| Compound | Space group | System | measured | Method | Remark | Result |
|---|---|---|---|---|---|---|
| ordered FeAs0.5P0.5 | P2_1/m | - | - | r²SCAN | - | volume 12.6 Å³/atom |
| Al1 In1 Se4 Zn1 | I-4 | (100)-oriented surface | - | band alignment in G0W0 (on r2SCAN's bands) | - | ionisation energy by G0W0 at the most stable face 7.71 eV; electron affinity by G0W0 4.73 eV |
| Cs2S2 | Immm | - | density = 3.83 g/cm³ | r²SCAN | - | density 3.18 g/cm³; energy above competing phases -53 meV/atom; cohesive energy 2.95 eV/atom |
| ordered Cs0.25Li0.75F | P-62c | - | - | r²SCAN | - | hole self-trapping energy 1.33 eV; depth of the self-trapped hole's level 2.95 eV |
| F2 S1 Th1 | Cmcm | - | - | r²SCAN | - | energy of formation -3.63 eV/atom |
| Al8 He1 | Fm-3m | - | - | r²SCAN | - | net moment 0.00 μB/atom |
| Al4 Zr1 | Imma | H at an interstitial site | - | r²SCAN | - | binding energy of one added H atom -0.65 eV; volume that one added H atom takes up 3.4 Å³; change of the cell's net moment with one H atom added 0.00 μB |
| ⅔ H + ⅓ Cl on Si(111) at −1% strain | - | - | - | VASP (PBE) | - | grafting energy -0.220 eV per site; ionisation potential 5.11 eV; electron affinity 4.63 eV |
| Ba3Al2Si2 | Immm | - | - | r²SCAN | - | energy of formation -0.46 eV/atom |
| cubic BaZrO3 | - | - | - | r²SCAN | - | mean surface energy of the equilibrium shape 1.29 J/m²; share of the equilibrium shape on its main form of face 51 %; flatness of the equilibrium shape 1; elongation of the equilibrium shape 1; sphericity of the equilibrium shape 0.94; formation energy of a 5 nm particle -3.444 eV per atom |
| Cd primary knock-on atom in AlAs strained by −2.5% | - | - | - | PBEsol Born-Oppenheimer dynamics with relativistic knock-on kinematics | - | least electron energy that displaces 280 keV |
| B1 Bi1 O3 Ra3 | R3m | - | - | r2SCAN+rVV10 | - | energy of formation -2.37 eV/atom |
| O4 Sn1 Ti1 | Cmmm | - | - | r2SCAN+rVV10 | - | hole mass in the heaviest direction 2.08 mₑ; holes' distance to the next band at their edge 0.70 eV; electrons' least distance to the next band, among the states near their edge 1.02 eV; holes' least distance to the next band, among the states near their edge 0.54 eV |
| Os1 Sc1 Si1 | P-62m | - | - | GGA-PBEsol | - | energy of formation -0.86 eV/atom |
| Al1 Cl6 Li1 Rb2 | Fm-3m | - | - | r2SCAN+rVV10 | - | energy of formation -2.14 eV/atom |
| Al1 Ba2 Nb1 O6 | Fm-3m | neutral O monovacancy | - | r²SCAN | - | change of the net moment by a vacancy 0.00 μB |
| TbNi3ZnSn | R3m | - | - | GGA-PBEsol | - | energy of formation -0.43 eV/atom |
| Be15 Ge1 S16 | I-43m | - | - | r²SCAN | - | energy of formation -1.10 eV/atom |
| Ag5 Cu1 Pd2 | P4/mmm | - | - | r²SCAN | - | shear modulus 33 GPa; Young's modulus 91 GPa |
| CrSi2 | I4/mmm | (110) surface, no spin | CrSi2 (P6222): work function = 3.9 eV (approximate mid-value of reported values) | GGA-PBE | - | work function 4.21 eV |
| antiferroelectric orthorhombic NaNbO3 | Pbcm | - | formation enthalpy = -1287 kJ/mol (orthorhombic, 298 K) | r²SCAN | - | energy of formation -2.74 eV/atom |
| Mn7SiO12 | I41/acd | - | volume = 10.38 Å³/atom (diffraction) | r2SCAN+U | - | volume 10.5 Å³/atom |
| LiReIr2 | P-6m2 | (0001) surface, another cut | - | GGA-PBE | - | surface energy 1.30 J/m2 |
| Sn in the Cu matrix at −1.5 GPa and a temperature of 250 °C | - | - | - | Our DFT code (LDA) | positive pressure is hydrostatic tension | solute-vacancy binding energy 0.465 eV; attempt frequency 3.41 THz; activation energy of the solute's diffusion 1.86 eV; log10 of the solute's D in cm²/s -19.96 |